According to r²SCAN, Ba2LuNbO6 (Fm-3m) has a volume per atom of 14.7 Å^3/atom.
According to r2SCAN+rVV10, β-H₂CoO₂ (under biaxial strain of -0.8% in the (0001) plane) has a volume per atom of 7.5 Å^3/atom.
At the PBEsol level, TaNb₃P₄ (C2) (-1% [100] uniaxial strain) shows a volume per atom of 15.5 Å^3/atom.
According to PBEsol, Ag₂GaAlO₄ (C2/m) (external pressure of 20 GPa) has a volume per atom of 9.8 Å^3/atom.
According to PW91, GaSi₂ (P3̄m1) has a volume per atom of 16.5 Å^3/atom.
At the PBE+U level, Ca₈MnGe₂O₁₄ (Imm2) shows a volume per atom of 14.6 Å^3/atom.
According to GFN1-xTB (tight binding), C (Fd-3m) (-1.5% uniaxial strain along [110]) has a volume per atom of 5.5 Å^3/atom. When unstrained C (Fd-3m) is measured, the volume is 5.67 Å³/atom (293 K, diffraction).
According to PBE, zinc telluride (P6₃mc) has a volume per atom of 29.5 Å^3/atom. As measured, ZnTe (F-43m) has a volume of 28.08 Å³/atom (diffraction).
At the PET-OMat-S (machine-learned potential) level, α-gallium(III) oxide (R3̄c) (under biaxial strain of -1.2% in the (0001) plane) shows a volume per atom of 9.9 Å^3/atom. Measurements on unstrained Ga2O3 (C2/m) find a volume of 10.44 Å³/atom (273 K, diffraction).
According to LDA, TiTaAl₂ (C2/m) (+1.5% [010] uniaxial strain) has a volume per atom of 15.6 Å^3/atom.
At the MACE-MPA-0+D3(BJ) (machine-learned potential) level, ScInO₃ (R3c) shows a volume per atom of 12.4 Å^3/atom.
According to PBEsol, Nb₄C₃Si MAX phase has a volume per atom of 12.3 Å^3/atom.
At the rev-vdW-DF2 level, NbWTe₄ (P6̄m2) (+3% [11̄00] uniaxial strain) shows a volume per atom of 26.4 Å^3/atom.
At the PET-MAD-S 1.6+D3(BJ) (machine-learned potential) level, tin dioxide (I4̄2d) shows a volume per atom of 20.9 Å^3/atom. In the lab, SnO2 (P42/mnm) shows a volume of 11.92 Å³/atom (diffraction).
At the PW91 level, Mn6IrNi (P-6m2) shows a volume per atom of 11.2 Å^3/atom.
According to PBE, Sc6InAlN8 (Pmmm) (+1.5% uniaxial strain along [100]) has a volume per atom of 11.5 Å^3/atom.